First-principles data

[DFT-r2SCAN] TiSc2SiO7 (Cm, #8), (010) slab, film 4.3 angstroms in thickness: EA = 1.82 eV
[PET-OMat-S (machine-learned potential)] In4ICl3, atomically thin sheet (remark: doubtful: the cell and its end members may not have kept one structure): mixing enthalpy ΔH_mix with respect to InI and InCl in the same 2D structure = 26.97 meV per atom
[DFT-PBEsol] FeB-type TiSi (Pnma), (001) surface, 5.0 Å film (remark: doubtful: it includes the strain energy of another functional's geometry): specific surface energy = 2.64 J/m2
[HSE06@PBE] HfSSe (P2_1/m, #11), atomically thin sheet, 1-layer: ionization potential (IP) = 6.33 eV
[DFT-PBEsol] HfMoFe2Sb2 (R3m), (11-20) surface, 6.3 Å film (remark: doubtful): vacuum work function = 4.23 eV
[DFT-PBE] Si2CGe (Pmn21), (100) surface, 10.0 Å film: specific surface energy = 0.45 J/m2
[DFT (LDA)] PdCo3 (Imm2, #44), (100) slab, film 7.7 angstroms in thickness: total magnetic moment per atom = 1.43 μ_B/atom
[DFT-PBE] GaAlNP (R3m) (remark: without LO-TO splitting): highest-frequency Γ mode without LO–TO splitting = 654 cm⁻¹
[DFT-PBE] barium tellurate (I4_1/a, #88) (remark: doubtful: it includes the strain energy of another functional's geometry): formation energy = -1.54 eV per atom
[PBE+D4] ZnSiCS (R3m, #160), atomically thin sheet, 1-layer (remark: doubtful: it includes the strain energy of another functional's geometry): formation energy = 0.30 eV per atom
[LAK] iron diboride (Pnma, #62), (100) slab, film 9.6 angstroms in thickness (remark: doubtful: it includes the strain energy of another functional's geometry): specific surface energy = 2.56 J/m2
[SevenNet-0 (machine-learned potential)] Ag4BrCl3 (Pm-3m, #221): excess enthalpy over a mechanical mixture of Fm-3m AgBr and Fm-3m AgCl = 0.984 meV per atom
[HSE06@PBE] β-platinum diiodide: computed energy gap = 1.82 eV
[DFT (LDA)] TiSeTe (P3m1), sheet, 3 layers: computed energy gap = 0.00 eV
[LAK] PtTe2 (P-3m1), neutral Te-on-Pt antisite, 27-atom cell: mean density of states in a window of roughly ±0.4 eV centred on EF = 0.395 states/eV per atom
[DFT (LDA)] Ga3Al3N5P (P3m1), neutral Al interstitial, 36-atom cell, from the pure elements: E_form = 3.30 eV
[GLLB-SC] boron nitride (P-6m2, #187), atomically thin sheet, 4-layer: directional harmonic mean hole mass ⟨1/mh*⟩⁻¹ = 1.242 m₀
[DFT-PBE] Ni3CoSi8 (Cmmm, #65), neutral missing Ni atom (V_Ni) (site 1 of 2), 24-atom supercell: mean outward relaxation of the nearest neighbours around the defect = -0.087 angstrom, largest displacement of a host atom = 0.113 angstrom
[DFT-PBEsol] ZnHgTe2 (P-4m2, #115) (remark: doubtful: the gap is so narrow that the bands may be crossed or inverted): computed energy gap = 0.06 eV
[PBEsol+D3] Sn2SeS3 (R-3m, #166), Te substituting for S (Te_S), 1 out of 12 (remark: doubtful: it includes the strain energy of another functional's geometry): energy of substitution = 0.94 eV
[rVV10] TaVC2 (R-3m, #166), neutral missing vanadium atom (Va_V), 28-atom supercell, elemental reference states (remark: doubtful: it includes the strain energy of another functional's geometry): E_form = 3.91 eV
[LAK] α-iron: mean density of states in a window of roughly ±0.4 eV centred on EF = 0.581 states/eV per atom, spin polarization near the Fermi level = -60.79 %, largest local spin magnetic moment μ_spin = 2.669 Bohr magnetons [experiment: ordered moment 2.2 μB (bcc, for Fe, 0 K, neutron diffraction)]
[DFT-r2SCAN] C3Si (R3m, #160), (11-20) slab, film 8.5 angstroms in thickness (remark: doubtful: it includes the strain energy of another functional's geometry): specific surface energy = 2.27 J/m2
[PBE+D3(BJ)] SnPbI4 (P2/m, #10), atomically thin sheet, 2-layer: EA = 3.78 eV
[PET-OMAD-S (machine-learned potential)] SnPb4S4Te (Cm, #8), neutral native Te interstitial (Te_i), 30-atom supercell, elemental reference states: E_form = 2.25 eV
[WC] SrBa2Si6N2O12 (P3, #143): directional harmonic mean hole mass ⟨1/mh*⟩⁻¹ = 1.957 m₀
[DFT-PBE] NaSb (P2_1/c, #14): volume = 30.4 A^3/atom [experiment: volume 29.80 Å³/atom (diffraction)]
[DFT-PBEsol] SnMn3 (P6_3/mmc, #194): lattice parameter along the a axis = 5.368 angstrom, cell length c = 4.248 angstrom, volumetric mass density = 8.883 g/cm3, avg. NN distance rNN = 2.497 angstrom, minimum nearest-neighbour distance = 2.433 angstrom
[DFT-PBE] ScInAlN3 (P3m1), (11-20) surface, 7.9 Å film: ionization potential (IP) = 4.08 eV
[DFT-PBE] ScYN2 (P4/mmm, #123): lattice parameter along the a axis = 3.349 angstrom, cell length c = 4.722 angstrom, volumetric mass density = 5.076 g/cm3, avg. NN distance rNN = 2.361 angstrom, avg. distance from Sc to its 6 NNs = 2.366 angstrom
[r2SCAN+rVV10] AuIn2Sb3 (Imm2, #44), (010) slab, film 14.0 angstroms in thickness: vacuum work function = 4.82 eV
[DFT-r2SCAN] TiZrNO (R3m, #160), neutral missing Zr atom (V_Zr), 28-atom supercell, elemental reference states: E_form = 0.35 eV